Computed values

When As2CsGe2Ir4Ni2Si2Sr2 in I4/mmm is calculated with r²SCAN, the weighted surface energy γ̄ (Wulff shape) is 0.64 J m-2, the largest {hkl} Wulff area fraction is 60 %, the flatness of the Wulff construction is 3.25, the elongation of the equilibrium morphology is 1, the particle sphericity from the Wulff construction is 0.73 and the formation energy at a particle size of 5 nm is -0.544 eV/atom.

We ran r2SCAN+rVV10 on GaLiO2 in Pmc21 and found that its volume is 10.5 Å³/atom. In experiments on GaLiO2 (Pna21), the volume is 10.75 Å³/atom (diffraction).

When Nb7S3 in C2/m (spin polarization neglected) is calculated with r²SCAN, the enthalpy of formation is -0.62 eV/atom.

We ran r2SCAN+U, with faces that a learned potential relaxed and DFT didn't on F6H8Ni12O14Zn in C2/m (face: (2 0 1)) and found that its E_form of a 5 nm particle from MLFF-relaxed slabs not re-relaxed in DFT is -1.408 eV/atom.

When a LiO6Pr2Ta(010) slab in P21/c is calculated with r²SCAN, the surface energy γ is 1.15 J m-2.

We ran r²SCAN on LaPt2U in Pmmn and found that its elastic shear modulus is 27 GPa and its Young's modulus E is 73 GPa.

We ran r2SCAN+rVV10 on Ba3O2Te in Cmcm and found that its theoretical density is 5.36 g/cm3, its E_compound − E_competing phases is 52 meV/atom and its E_coh is 5.03 eV/atom.

We ran HSE06, as a correction to r2SCAN+rVV10 on a B2F12Hg3(10-10) slab in P63 and found that its HSE06 ionization potential is 9.52 eV and its HSE06 electron affinity of the most stable surface is 5.78 eV.

When Ba2F3LuO2Se4Si2 in P4/mmm is calculated with r²SCAN, the theoretical density is 4.33 g/cm3, the E_compound − E_competing phases is 235 meV/atom and the E_coh is 5.09 eV/atom.

When Ba2FeWO6 in Fm-3m is calculated with r²SCAN, the enthalpy of formation is -2.66 eV/atom.

When Er2Se4Sr in Pnma is calculated with r2SCAN+rVV10 (remark: 4f moments left out), the magnetic moment is 0.00 μB/atom.

We ran r²SCAN on WC-type NV and found that its magnetic moment is 0.00 μB/atom.

When NaLaCO4 in Pnma is calculated with HSE06, the calculated minimum direct band gap is 6.16 eV.

When a La2PbS4(100) slab in I-42d is calculated with r²SCAN, the ionization potential (IP) is 5.01 eV.

When a N2ScTi3(10-10) slab in P63/mmc is calculated with r²SCAN, the surface energy γ is 1.85 J m-2.

When a CaGa2Pd2(111) slab in Fddd is calculated with r²SCAN, the E_vac − EF is 3.15 eV.

When interstitial F in double perovskite Sr2AlTaO6 in Fm-3m is calculated with r2SCAN, against HSE06's band edges, the donor energy level below the bottom of the conduction band is 3.01 eV, the acceptor level position above Ev is 2.19 eV and the deepest defect level measured from the nearest band edge is 2.19 eV.

When As2OSr4 in I4/mmm is calculated with HSE06, the calculated VBM–CBM gap is 1.84 eV.

When a Ga5Ho3(110) slab in Cmcm is calculated with r²SCAN, the E_vac − EF is 4.05 eV.

We ran r²SCAN on Al15Li2O32TaZn6 in R-3m and found that its enthalpy of formation is -2.88 eV/atom.

When CuInSe2 in P2/m is calculated with r2SCAN+rVV10, the enthalpy of formation is -0.48 eV/atom. In the lab, CuInSe2 (I-42d) shows a formation enthalpy of -200 kJ/mol.

When the (001) surface of Li2CdTiO4 in I-42m is calculated with r²SCAN, the adsorption energy of H2O calculated with this run's functional is -1.22 eV.

We ran r²SCAN on Ni3RhTe2 in P4mm and found that its volume is 15.4 Å³/atom.

When a K2O3Sn(010) slab in Pnma is calculated with r²SCAN, the non-dissociative H2 adsorption energy with the r2SCAN functional is -0.12 eV.